DFT results

| compound | space group | case | theory | remark | result | experiment |
|---|---|---|---|---|---|---|
| Ni2MnFe | P4/mmm | 1 + 1 superlattice | PET-OMat-S (machine-learned potential) | not the ground state | ΔHf 0.0 eV/atom | - |
| monoclinic HgCu2SbSe2S2 | Cm, no. 8 | superlattice, 2/2 stacking | r2SCAN | - | average nearest-neighbor distance around S (CN = 4) 2.438 Å; average nearest-neighbor distance around Se (CN = 4) 2.557 Å | - |
| orthorhombic ZrPdPtSiGe | C222, no. 21 | superlattice, 1/1 stacking | PET-OMAD-S (machine-learned potential) | - | incompressibility 166 GPa | - |
| Mn2Ga2Se5 | - | two-dimensional structure, parallel bilayer, Se-on-Se stacking | rVV10 | doubtful | spin polarization near EF -0.36 % | - |
| monoclinic Ni3Au | C2/m, no. 12 | - | LDA | - | computed band gap 0.0 eV | - |
| IrSnPb | P4/nmm | 1 + 1 superlattice | LDA | - | ΔHf -0.1 eV/atom | - |
| rock salt ZrC | Fm-3m, no. 225 | - | PBEsol | - | cell volume per atom 13 Å^3/atom | volume 12.98 Å³/atom (298 K, diffraction) |
| tetragonal ReGaSi | P4/nmm, no. 129 | - | r2SCAN | - | cell volume per atom 14 Å^3/atom | - |
| orthorhombic YLuGe2 | Pmma, no. 51 | superlattice, 1/1 stacking | N12 | - | density of electronic states g(E) within roughly 0.4 eV on either side of the Fermi level 0.466 states/eV per atom | - |
| orthorhombic AuCu2 | Cmcm, no. 63 | - | HSE06 | - | computed band gap 0.0 eV | - |
| rhombohedral BaSrNi6 | R-3m, no. 166 | superlattice, 2/2 stacking | r2SCAN | - | density of electronic states g(E) within roughly 0.4 eV on either side of the Fermi level 1.081 states/eV per atom; spin polarization near EF -35.73 %; highest spin magnetic moment among all atomic sites 0.384 μB | - |
| orthorhombic Mn2NiPdAl4 | Pmmm, no. 47 | superlattice, 1/1 stacking | PBEsol+DMFT | - | computed band gap 0.0 eV | - |
| cubic MnFe2Si | Fm-3m, no. 225 | - | PBEsol+SOC | - | magnetic moment per atom 0.8 μB/atom | saturation moment per atom 0.4625 μB (2 K, spontaneous magnetization) |
| rhombohedral Mo3W3Si2 | R32, no. 155 | superlattice, 1/1 stacking | vdW-DF3-opt1 | - | cell volume per atom 15 Å^3/atom | - |
| tetragonal NbRu2Ti | P4/mmm, no. 123 | - | PBEsol+DMFT | - | long-time d-shell moment in the paramagnet (maximum over sites) 0.112 μB; largest instantaneous d-electron local moment 1.718 μB; mass enhancement m*/m 1.177 | - |
| trigonal Sr2Ag2AsBi | P3m1, no. 156 | - | PBEsol | - | cell volume per atom 27 Å^3/atom | - |
| orthorhombic Mg3ZnS2Te2 | Pmm2, no. 25 | - | PET-MAD-S 1.6 (machine-learned potential) | - | Debye temperature from elastic constants 264.1 K | - |
| B1 CdTe | - | - | PBEsol | - | cell volume per atom 27 Å^3/atom | CdTe (F-43m): volume 34.01 Å³/atom (diffraction) |
| monoclinic V2Rh | C2/m, no. 12 | - | HSE06 | - | ΔHf -0.4 eV/atom | - |
| MnRhCoAl | F-43m | - | PBEsol | - | incompressibility 211 GPa | - |
| orthorhombic LiAuS | Cmcm, no. 63 | - | PBEsol | - | average electron effective mass 0.43 m_0 | - |
| Pd2Te | P63/mmc | - | LDA | - | ΔHf -0.3 eV/atom | - |
| Pb2Bi2S5 | - | two-dimensional structure, 2L, parallel, top-layer S over bottom-layer Bi | r2SCAN+rVV10 | - | EA 5.2 eV | - |
| hexagonal YPtNiIn | P63mc, no. 186 | - | PBEsol | - | cell volume per atom 18 Å^3/atom | - |